Task: estimate the Boltzmann equation in r²SCAN result for GaO (Pnnm) (temperature: 300).
Answer: isotropic average of the lattice thermal conductivity tensor at room temperature (Boltzmann transport, r2SCAN meta-GGA) 21.53 W/(m·K), lowest directional κL at room temperature (r2SCAN) 12.8 W/(m·K), anisotropy factor κ_lat(max)/κ_lat(min) at room temperature from the BTE with the r2SCAN meta-GGA 2.30, mean ratio of phonon line width to phonon frequency at room temperature (DFT-BTE, r2SCAN) 0.89 % and wave-like tunneling fraction of the lattice thermal conductivity at room temperature from the Boltzmann transport equation with r2SCAN 0.48 %

Task: estimate the Boltzmann equation in r²SCAN result for CaO₆Os₂ (P4₂/mnm) (temperature: 300, grain: 50) (remark: without scattering by spins).
Answer: isotropic average of the lattice thermal conductivity tensor at room temperature (Boltzmann transport, r2SCAN meta-GGA) 19.09 W/(m·K), minimum principal component of κph(300 K) from the BTE at the r²SCAN level 19.06 W/(m·K), anisotropy factor κ_lat(max)/κ_lat(min) at room temperature from the BTE with the r2SCAN meta-GGA 1.00 and r²SCAN κl,avg at room temperature and grain size d = 50 nm 8.3 W/(m·K)

Q: What does Boltzmann equation in r²SCAN give for Ga₄HN₄Na (P3m1) (temperature: 300)?
A: The isotropic average of the lattice thermal conductivity tensor at room temperature (Boltzmann transport, r2SCAN meta-GGA) is 39.49 W/(m·K), the lowest directional κL at room temperature (r2SCAN) is 4.20 W/(m·K), the κL,max/κL,min (r2SCAN, 300 K) is 13.6, the mean phonon Γ/ω (r2SCAN, 300 K) is 0.5 % and the wave-like tunneling fraction of the lattice thermal conductivity at room temperature from the Boltzmann transport equation with r2SCAN is 0.45 %.

Q: What does Boltzmann equation in r²SCAN give for YGa(BO3)2 (R-3) (temperature: 300, grain: 20)?
A: The isotropic average of the lattice thermal conductivity tensor at room temperature (Boltzmann transport, r2SCAN meta-GGA) is 10.03 W/(m·K), the minimum principal component of κph(300 K) from the BTE at the r²SCAN level is 9.58 W/(m·K), the anisotropy factor κ_lat(max)/κ_lat(min) at room temperature from the BTE with the r2SCAN meta-GGA is 1.07, the mean ratio of phonon line width to phonon frequency at room temperature (DFT-BTE, r2SCAN) is 1.68 %, the wave-like tunneling fraction of the lattice thermal conductivity at room temperature from the Boltzmann transport equation with r2SCAN is 3.65 % and the r²SCAN κl,avg at room temperature and grain size d = 20 nm is 4 W/(m·K).

Experiment gives GaN (wurtzite, P63mc) a thermal conductivity of 2.3 W/(cm K) (298 K).
Task: estimate the Boltzmann equation in r²SCAN result for zinc blende GaN (temperature: 300, grain: 1).
Answer: isotropic average of the lattice thermal conductivity tensor at room temperature (Boltzmann transport, r2SCAN meta-GGA) 224.05 W/(m·K), minimum principal component of κph(300 K) from the BTE at the r²SCAN level 224.05 W/(m·K), anisotropy factor κ_lat(max)/κ_lat(min) at room temperature from the BTE with the r2SCAN meta-GGA 1.00, mean ratio of phonon line width to phonon frequency at room temperature (DFT-BTE, r2SCAN) 0.16 %, wave-like tunneling fraction of the lattice thermal conductivity at room temperature from the Boltzmann transport equation with r2SCAN 0.55 % and isotropically averaged lattice contribution to the thermal conductivity at room temperature for a crystallite size of 1 nm (Boltzmann equation, r2SCAN functional) 1.81 W/(m·K)

Task: estimate the Boltzmann equation in r²SCAN result for Ga₂PSb (I-42d) (temperature: 300).
Answer: isotropic average of the lattice thermal conductivity tensor at room temperature (Boltzmann transport, r2SCAN meta-GGA) 27.84 W/(m·K), minimum principal component of κph(300 K) from the BTE at the r²SCAN level 25.95 W/(m·K), anisotropy factor κ_lat(max)/κ_lat(min) at room temperature from the BTE with the r2SCAN meta-GGA 1.11, mean ratio of phonon line width to phonon frequency at room temperature (DFT-BTE, r2SCAN) 0.50 % and wave-like tunneling fraction of the lattice thermal conductivity at room temperature from the Boltzmann transport equation with r2SCAN 0.47 %

Q: What does Boltzmann equation in r²SCAN give for As₄K₄Mg₃Zn (P-42m) (temperature: 300)?
A: The isotropic average of the lattice thermal conductivity tensor at room temperature (Boltzmann transport, r2SCAN meta-GGA) is 2.73 W/(m·K), the lowest directional κL at room temperature (r2SCAN) is 1.28 W/(m·K), the κL,max/κL,min (r2SCAN, 300 K) is 2.7, the mean phonon Γ/ω (r2SCAN, 300 K) is 1.5 % and the wave-like tunneling fraction of the lattice thermal conductivity at room temperature from the Boltzmann transport equation with r2SCAN is 6.28 %.

Q: What does Boltzmann equation in r²SCAN give for BaBe₃O₄ (P-62c) (temperature: 300, grain: 20)?
A: The isotropic average of the lattice thermal conductivity tensor at room temperature (Boltzmann transport, r2SCAN meta-GGA) is 16.29 W/(m·K), the minimum principal component of κph(300 K) from the BTE at the r²SCAN level is 13.27 W/(m·K), the anisotropy factor κ_lat(max)/κ_lat(min) at room temperature from the BTE with the r2SCAN meta-GGA is 1.34, the mean ratio of phonon line width to phonon frequency at room temperature (DFT-BTE, r2SCAN) is 1.07 %, the wave-like tunneling fraction of the lattice thermal conductivity at room temperature from the Boltzmann transport equation with r2SCAN is 2.67 % and the r²SCAN κl,avg at room temperature and grain size d = 20 nm is 6.3 W/(m·K).

Task: estimate the Boltzmann equation in r²SCAN result for Al₄B₆O₁₅ (R3) (temperature: 300).
Answer: isotropic average of the lattice thermal conductivity tensor at room temperature (Boltzmann transport, r2SCAN meta-GGA) 14.95 W/(m·K), minimum principal component of κph(300 K) from the BTE at the r²SCAN level 10.85 W/(m·K), anisotropy factor κ_lat(max)/κ_lat(min) at room temperature from the BTE with the r2SCAN meta-GGA 2.13, mean ratio of phonon line width to phonon frequency at room temperature (DFT-BTE, r2SCAN) 0.80 % and wave-like tunneling fraction of the lattice thermal conductivity at room temperature from the Boltzmann transport equation with r2SCAN 2.94 %

Task: estimate the Boltzmann equation in r²SCAN result for Cu3V4WO16 (P-1) (temperature: 300) (remark: without scattering by spins).
Answer: isotropic average of the lattice thermal conductivity tensor at room temperature (Boltzmann transport, r2SCAN meta-GGA) 2.63 W/(m·K), minimum principal component of κph(300 K) from the BTE at the r²SCAN level 1.79 W/(m·K) and anisotropy factor κ_lat(max)/κ_lat(min) at room temperature from the BTE with the r2SCAN meta-GGA 2.18

Q: What does Boltzmann equation in r²SCAN+rVV10 give for BeMgSe₂ (P-4m2) (temperature: 300)?
A: The isotropic average of the lattice thermal conductivity tensor at room temperature (Boltzmann transport, r2SCAN meta-GGA) is 25.27 W/(m·K), the lattice thermal conductivity along the least conductive direction at room temperature (dispersion-corrected r2SCAN) is 20.6 W/(m·K), the anisotropy factor κ_lat(max)/κ_lat(min) at room temperature from the BTE with the r2SCAN meta-GGA is 1.34, the mean ratio of phonon line width to phonon frequency at room temperature (DFT-BTE, r2SCAN) is 0.70 % and the wave-like tunneling fraction of the lattice thermal conductivity at room temperature from the Boltzmann transport equation with r2SCAN is 0.00 %.

Measurements on ScBO3 (R-3c) find a thermal conductivity of 23 W/(m K) (along c, 300 K, absolute steady-state longitudinal heat flow).
Task: estimate the Boltzmann equation in r²SCAN result for calcite-type ScBO3 (R-3c) (temperature: 300).
Answer: isotropic average of the lattice thermal conductivity tensor at room temperature (Boltzmann transport, r2SCAN meta-GGA) 17.94 W/(m·K), lowest directional κL at room temperature (r2SCAN) 17.2 W/(m·K), anisotropy factor κ_lat(max)/κ_lat(min) at room temperature from the BTE with the r2SCAN meta-GGA 1.07, mean ratio of phonon line width to phonon frequency at room temperature (DFT-BTE, r2SCAN) 1.09 % and wave-like tunneling fraction of the lattice thermal conductivity at room temperature from the Boltzmann transport equation with r2SCAN 2.30 %

Q: What does Boltzmann equation in r²SCAN+rVV10 give for BiNaSeTe (R3m) (temperature: 300)?
A: The isotropic average of the lattice thermal conductivity tensor at room temperature (Boltzmann transport, r2SCAN meta-GGA) is 1.30 W/(m·K), the minimum principal component of κph(300 K) from the BTE at the r²SCAN level is 0.82 W/(m·K), the anisotropy factor κ_lat(max)/κ_lat(min) at room temperature from the BTE with the r2SCAN meta-GGA is 1.86, the mean ratio of phonon line width to phonon frequency at room temperature (DFT-BTE, r2SCAN) is 5.15 % and the wave-like tunneling fraction of the lattice thermal conductivity at room temperature from the Boltzmann transport equation with r2SCAN is 12.23 %.

Q: What does Boltzmann equation in r²SCAN+rVV10 give for In₄LiP₃STe (Imm2) (temperature: 300)?
A: The isotropic average of the lattice thermal conductivity tensor at room temperature (Boltzmann transport, r2SCAN meta-GGA) is 11.33 W/(m·K), the lattice thermal conductivity along the least conductive direction at room temperature (dispersion-corrected r2SCAN) is 3.61 W/(m·K), the maximum-to-minimum directional phonon thermal conductivity ratio at room temperature from vdW-corrected r²SCAN is 4.4, the mode-averaged phonon linewidth normalized by frequency at room temperature in r2SCAN with van der Waals corrections is 0.6 % and the wave-like tunneling fraction of the lattice thermal conductivity at room temperature from the Boltzmann transport equation with r2SCAN is 0.65 %.

Task: estimate the Boltzmann equation in r²SCAN result for BaNiO₃ (P6₃cm) (temperature: 300).
Answer: isotropic average of the lattice thermal conductivity tensor at room temperature (Boltzmann transport, r2SCAN meta-GGA) 14.67 W/(m·K), lowest directional κL at room temperature (r2SCAN) 2.64 W/(m·K), κL,max/κL,min (r2SCAN, 300 K) 14.7, mean phonon Γ/ω (r2SCAN, 300 K) 1.5 % and wave-like tunneling fraction of the lattice thermal conductivity at room temperature from the Boltzmann transport equation with r2SCAN 5.89 %

Task: estimate the Boltzmann equation in r²SCAN+rVV10 result for HgMgP₄Sn₂ (I-42m) (temperature: 300).
Answer: isotropic average of the lattice thermal conductivity tensor at room temperature (Boltzmann transport, r2SCAN meta-GGA) 5.81 W/(m·K), mode-averaged phonon linewidth normalized by frequency at room temperature in r2SCAN with van der Waals corrections 1.0 % and wave-like tunneling fraction of the lattice thermal conductivity at room temperature from the Boltzmann transport equation with r2SCAN 1.51 %

Task: estimate the Boltzmann equation in r²SCAN result for double perovskite Sr2AlTaO6 (Fm-3m) (temperature: 300).
Answer: isotropic average of the lattice thermal conductivity tensor at room temperature (Boltzmann transport, r2SCAN meta-GGA) 9.07 W/(m·K), minimum principal component of κph(300 K) from the BTE at the r²SCAN level 9.07 W/(m·K), anisotropy factor κ_lat(max)/κ_lat(min) at room temperature from the BTE with the r2SCAN meta-GGA 1.00, mean ratio of phonon line width to phonon frequency at room temperature (DFT-BTE, r2SCAN) 1.89 % and wave-like tunneling fraction of the lattice thermal conductivity at room temperature from the Boltzmann transport equation with r2SCAN 7.60 %

Q: What does Boltzmann equation in r²SCAN give for AgAl₃O₁₂Si₃Tl₂ (Cc) (temperature: 300)?
A: The isotropic average of the lattice thermal conductivity tensor at room temperature (Boltzmann transport, r2SCAN meta-GGA) is 1.08 W/(m·K), the minimum principal component of κph(300 K) from the BTE at the r²SCAN level is 1.01 W/(m·K), the anisotropy factor κ_lat(max)/κ_lat(min) at room temperature from the BTE with the r2SCAN meta-GGA is 1.13, the mean phonon Γ/ω (r2SCAN, 300 K) is 3.5 % and the wave-like tunneling fraction of the lattice thermal conductivity at room temperature from the Boltzmann transport equation with r2SCAN is 44.49 %.

Task: estimate the Boltzmann equation in r²SCAN result for Cu₃Hf₂NaO₆ (C2/m) (temperature: 300).
Answer: isotropic average of the lattice thermal conductivity tensor at room temperature (Boltzmann transport, r2SCAN meta-GGA) 6.97 W/(m·K), lowest directional κL at room temperature (r2SCAN) 5.21 W/(m·K), κL,max/κL,min (r2SCAN, 300 K) 1.9, mean phonon Γ/ω (r2SCAN, 300 K) 2.1 % and wave-like tunneling fraction of the lattice thermal conductivity at room temperature from the Boltzmann transport equation with r2SCAN 3.33 %

Task: estimate the Boltzmann equation in r²SCAN result for ErH₂LuO₂ (P-4m2) (temperature: 300, grain: 20).
Answer: isotropic average of the lattice thermal conductivity tensor at room temperature (Boltzmann transport, r2SCAN meta-GGA) 30.54 W/(m·K), minimum principal component of κph(300 K) from the BTE at the r²SCAN level 29.53 W/(m·K), anisotropy factor κ_lat(max)/κ_lat(min) at room temperature from the BTE with the r2SCAN meta-GGA 1.05, mean ratio of phonon line width to phonon frequency at room temperature (DFT-BTE, r2SCAN) 0.90 %, wave-like tunneling fraction of the lattice thermal conductivity at room temperature from the Boltzmann transport equation with r2SCAN 0.00 % and r²SCAN κl,avg at room temperature and grain size d = 20 nm 7.8 W/(m·K)

Q: What does Boltzmann equation in r²SCAN give for Ge₃O₈Si (C2/m) (temperature: 300)?
A: The isotropic average of the lattice thermal conductivity tensor at room temperature (Boltzmann transport, r2SCAN meta-GGA) is 36.01 W/(m·K), the lowest directional κL at room temperature (r2SCAN) is 29.6 W/(m·K), the anisotropy factor κ_lat(max)/κ_lat(min) at room temperature from the BTE with the r2SCAN meta-GGA is 1.49, the mean ratio of phonon line width to phonon frequency at room temperature (DFT-BTE, r2SCAN) is 0.81 % and the wave-like tunneling fraction of the lattice thermal conductivity at room temperature from the Boltzmann transport equation with r2SCAN is 1.17 %.

Task: estimate the Boltzmann equation in r²SCAN result for P₂Si₇Zn (P-4m2) (temperature: 300, grain: 20).
Answer: isotropic average of the lattice thermal conductivity tensor at room temperature (Boltzmann transport, r2SCAN meta-GGA) 35.32 W/(m·K), mean ratio of phonon line width to phonon frequency at room temperature (DFT-BTE, r2SCAN) 0.46 % and r²SCAN κl,avg at room temperature and grain size d = 20 nm 7.57 W/(m·K)

Task: estimate the Boltzmann equation in r²SCAN+rVV10 result for BiInSi₂Te₆ (R3) (temperature: 300).
Answer: isotropic average of the lattice thermal conductivity tensor at room temperature (Boltzmann transport, r2SCAN meta-GGA) 1.74 W/(m·K), minimum principal component of κph(300 K) from the BTE at the r²SCAN level 0.77 W/(m·K), anisotropy factor κ_lat(max)/κ_lat(min) at room temperature from the BTE with the r2SCAN meta-GGA 2.86, mean ratio of phonon line width to phonon frequency at room temperature (DFT-BTE, r2SCAN) 2.00 % and wave-like tunneling fraction of the lattice thermal conductivity at room temperature from the Boltzmann transport equation with r2SCAN 5.00 %

Task: estimate the Boltzmann equation in r²SCAN+rVV10 result for BClS (P6₃mc) (temperature: 300, grain: 20).
Answer: isotropic average of the lattice thermal conductivity tensor at room temperature (Boltzmann transport, r2SCAN meta-GGA) 33.09 W/(m·K), minimum principal component of κph(300 K) from the BTE at the r²SCAN level 2.32 W/(m·K), anisotropy factor κ_lat(max)/κ_lat(min) at room temperature from the BTE with the r2SCAN meta-GGA 20.88, mean ratio of phonon line width to phonon frequency at room temperature (DFT-BTE, r2SCAN) 0.64 %, wave-like tunneling fraction of the lattice thermal conductivity at room temperature from the Boltzmann transport equation with r2SCAN 0.12 % and isotropically averaged lattice contribution to the thermal conductivity at room temperature for a crystallite size of 20 nm (Boltzmann equation, r2SCAN functional) 11.05 W/(m·K)

Q: What does Boltzmann equation in r²SCAN give for Li₂MgSbScSn (R3m) (temperature: 300, grain: 50)?
A: The isotropic average of the lattice thermal conductivity tensor at room temperature (Boltzmann transport, r2SCAN meta-GGA) is 10.81 W/(m·K), the minimum principal component of κph(300 K) from the BTE at the r²SCAN level is 9.72 W/(m·K), the anisotropy factor κ_lat(max)/κ_lat(min) at room temperature from the BTE with the r2SCAN meta-GGA is 1.17, the mean ratio of phonon line width to phonon frequency at room temperature (DFT-BTE, r2SCAN) is 1.58 %, the wave-like tunneling fraction of the lattice thermal conductivity at room temperature from the Boltzmann transport equation with r2SCAN is 0.80 % and the r²SCAN κl,avg at room temperature and grain size d = 50 nm is 3.2 W/(m·K).

Q: What does Boltzmann equation in r²SCAN+rVV10 give for Se₃Sr (P-4) (temperature: 300)?
A: The isotropic average of the lattice thermal conductivity tensor at room temperature (Boltzmann transport, r2SCAN meta-GGA) is 0.81 W/(m·K), the mode-averaged phonon linewidth normalized by frequency at room temperature in r2SCAN with van der Waals corrections is 3.3 % and the coherence fraction κC/(κP + κC) at room temperature in vdW-corrected r2SCAN is 41 %.

Q: What does Boltzmann equation in r²SCAN+rVV10 give for LiNbMoS4 (P2/m) (temperature: 300)?
A: The isotropic average of the lattice thermal conductivity tensor at room temperature (Boltzmann transport, r2SCAN meta-GGA) is 21.20 W/(m·K), the lattice thermal conductivity along the least conductive direction at room temperature (dispersion-corrected r2SCAN) is 1.84 W/(m·K), the anisotropy factor κ_lat(max)/κ_lat(min) at room temperature from the BTE with the r2SCAN meta-GGA is 17.51, the mode-averaged phonon linewidth normalized by frequency at room temperature in r2SCAN with van der Waals corrections is 0.9 % and the wave-like tunneling fraction of the lattice thermal conductivity at room temperature from the Boltzmann transport equation with r2SCAN is 0.84 %.

Q: What does Boltzmann equation in r²SCAN give for BeS₂Zn (P-4m2) (temperature: 300)?
A: The isotropic average of the lattice thermal conductivity tensor at room temperature (Boltzmann transport, r2SCAN meta-GGA) is 27.63 W/(m·K), the lowest directional κL at room temperature (r2SCAN) is 20.8 W/(m·K), the anisotropy factor κ_lat(max)/κ_lat(min) at room temperature from the BTE with the r2SCAN meta-GGA is 1.49, the mean ratio of phonon line width to phonon frequency at room temperature (DFT-BTE, r2SCAN) is 0.61 % and the wave-like tunneling fraction of the lattice thermal conductivity at room temperature from the Boltzmann transport equation with r2SCAN is 0.25 %.

Task: estimate the Boltzmann equation in r²SCAN result for AlB₂GaO₆ (R-3) (temperature: 300).
Answer: isotropic average of the lattice thermal conductivity tensor at room temperature (Boltzmann transport, r2SCAN meta-GGA) 20.79 W/(m·K), lowest directional κL at room temperature (r2SCAN) 19.6 W/(m·K), anisotropy factor κ_lat(max)/κ_lat(min) at room temperature from the BTE with the r2SCAN meta-GGA 1.09, mean ratio of phonon line width to phonon frequency at room temperature (DFT-BTE, r2SCAN) 0.82 % and wave-like tunneling fraction of the lattice thermal conductivity at room temperature from the Boltzmann transport equation with r2SCAN 1.65 %

Task: estimate the Boltzmann equation in r²SCAN result for 3R-CuLaO₂ (temperature: 300).
Answer: isotropic average of the lattice thermal conductivity tensor at room temperature (Boltzmann transport, r2SCAN meta-GGA) 15.10 W/(m·K), minimum principal component of κph(300 K) from the BTE at the r²SCAN level 12.51 W/(m·K), anisotropy factor κ_lat(max)/κ_lat(min) at room temperature from the BTE with the r2SCAN meta-GGA 1.62, mean ratio of phonon line width to phonon frequency at room temperature (DFT-BTE, r2SCAN) 2.58 % and wave-like tunneling fraction of the lattice thermal conductivity at room temperature from the Boltzmann transport equation with r2SCAN 0.98 %

When CuP2 (P21/c) is measured, the thermal conductivity is 3.57 W/(m K) (single crystal, along a, 300 K, less the electrons' part, steady-state comparative method).
Q: What does Boltzmann equation in r²SCAN give for CuP2 (P21/c) (temperature: 300)?
A: The isotropic average of the lattice thermal conductivity tensor at room temperature (Boltzmann transport, r2SCAN meta-GGA) is 2.85 W/(m·K), the minimum principal component of κph(300 K) from the BTE at the r²SCAN level is 2.54 W/(m·K), the anisotropy factor κ_lat(max)/κ_lat(min) at room temperature from the BTE with the r2SCAN meta-GGA is 1.34, the mean ratio of phonon line width to phonon frequency at room temperature (DFT-BTE, r2SCAN) is 3.30 % and the wave-like tunneling fraction of the lattice thermal conductivity at room temperature from the Boltzmann transport equation with r2SCAN is 6.00 %.

Task: estimate the Boltzmann equation in r²SCAN result for F₄MoRb (P2₁/c) (temperature: 300) (remark: without scattering by spins).
Answer: isotropic average of the lattice thermal conductivity tensor at room temperature (Boltzmann transport, r2SCAN meta-GGA) 0.56 W/(m·K), minimum principal component of κph(300 K) from the BTE at the r²SCAN level 0.39 W/(m·K) and anisotropy factor κ_lat(max)/κ_lat(min) at room temperature from the BTE with the r2SCAN meta-GGA 1.77